Within DFT (PBEsol), B20 MnSi ((001)-plane biaxial strain: -1%) is found to have a mean density of states in a window of roughly ±0.2 eV centred on EF of 0.664 states/eV per atom, a DOS spin polarization near EF of -42.84 % and a largest atomic spin magnetic moment of 0.949 μ_B. Measurements on unstrained MnSi (B20, P213) find an ordered moment of 0.4 μB (for Mn, approximate, low-temperature helical phase). Within PBE+D3(BJ), Mg3Zn5O8 in P3m1 (-1% biaxial strain in the (11-20) plane) is found to have a me* of 0.27 m_0. Ta2Al3C4 in P6_3/mmc was studied in LAK (remark: doubtful: it includes the strain energy of another functional's geometry), where its formation energy per atom equals -0.34 eV per atom. Within DFT (PBEsol), Ga2InAlP4 in P3m1 (ordered, space group P3m1, 20% unlike pairs) is found to have a calculated band-gap energy of 1.00 eV. thortveitite-type Cd2As2O7 was studied in DFT (PBEsol), where its hole eff. mass (directional harmonic avg.) equals 1.607 m_0. Within DFT (PBEsol), NbSiC2 in P3m1 is found to have a mean density of states in a window of roughly ±0.2 eV centred on EF of 0.238 states/eV per atom. Within PET-MAD-S 1.6 (machine-learned potential), LiCaGa2 in F-43m is found to have a formation energy per atom of -0.32 eV per atom. ordered ZnS0.5Se0.5 in P3m1 was studied in DFT (r2SCAN), where its calculated Eg^dir equals 2.062 eV. Within HSE06@PBE, InMgBiH6 in P3m1 is found to have a calculated Eg^dir of 1.598 eV. SnSb in Pmna ((001)-plane biaxial strain: -2%) was studied in SevenNet-l3i5 (machine-learned potential), where its volume per atom equals 28.3 A^3/atom. Experimentally, unstrained SnSb (Fm-3m) has a volume of 28.79 Å³/atom (diffraction). double perovskite MgLa2ZrO6 (-0.75% uniaxial deformation along [100]) was studied in DFT (PBEsol), where its largest Zr–ligand distance in the first coordination shell equals 2.094 Å and its ⟨ε⊥⟩ equals 0.250 %. InYAl2N4 in P-42m was studied in DFT (PBEsol), where its elastic constant C13 equals 131.9 GPa, its elastic constant C33 equals 217.8 GPa, its elastic constant C44 equals 63.06 GPa, its ν_VRH equals 0.342, its aggregate compressional wave velocity VP equals 6.829 km s⁻¹ and its polycrystalline transverse sound velocity equals 3.346 km s⁻¹. Within HSE06@PBE, YIn2GaO6 in R3 is found to have a calculated Eg^dir of 3.623 eV. W6MoN7 in P-6m2 was studied in DFT (PBEsol), where its lattice parameter a equals 2.843 Å, its lattice parameter c equals 20.09 Å, its density equals 15.32 g/cc, its mean distance to the closest neighbouring atom equals 2.170 Å, its smallest first-neighbour distance of nitrogen equals 2.139 Å and its largest N–ligand distance in the first coordination shell equals 2.215 Å. HgZnGaP2 in P2/m was studied in DFT (PBE), where its density equals 6.800 g/cc, its mean distance to the closest neighbouring atom equals 2.550 Å, its lattice parameter a equals 5.294 Å, its unit-cell parameter b equals 3.507 Å, its lattice parameter c equals 5.412 Å and its cell angle beta (conventional cell) equals 104.9 deg. AlBCSe in P3m1 (in the unit cell of AlBCS) was studied in r²SCAN+rVV10, where its mean density of states in a window of roughly ±0.2 eV centred on EF equals 0.207 states/eV per atom and its mean Fermi speed equals 10.74 10⁵ m/s. Within PET-MAD-S 1.6 (machine-learned potential), HgPbSe2 in P3m1 (remark: without LO-TO splitting) is found to have a top zone-centre optical mode of 167 cm⁻¹. Within PET-OMat-S (machine-learned potential), ordered HgS0.5Se0.5 in P3m1 (in the unit cell of Cd2SSe) (remark: without LO-TO splitting) is found to have a top zone-centre optical mode of 237 cm⁻¹. MgS in Fm-3m (in the unit cell of MgSe) was studied in hybrid DFT (HSE06), where its calculated band-gap energy equals 3.44 eV. InGa5NSb5 in Pmm2 was studied in PET-OMat-S (machine-learned potential), where its formation energy per atom equals 0.05 eV per atom. Ge2ZrHfO6 in P4/mmm was studied in MACE-MPA-0 (machine-learned potential), where its softest optical mode frequency at q = 0 (negative if unstable) equals -253.1 cm⁻¹. MgAg in P3m1 was studied in DFT (PBEsol), where its volume per atom equals 18.4 A^3/atom. As measured, MgAg (Pm-3m) has a volume of 16.85 Å³/atom (diffraction). Zr5Al2C3 in R-3m ((11-20)-plane biaxial strain: -0.8%) was studied in DFT (PBEsol), where its volume per atom equals 16.0 A^3/atom. Within AM05, antifluorite Mg2Si is found to have an aggregate compressional wave velocity VP of 7.682 km s⁻¹, a polycrystalline transverse sound velocity of 4.820 km s⁻¹ and a Debye temperature derived from elastic moduli of 571.7 K. Measurements on it find a Debye temperature of 398 K.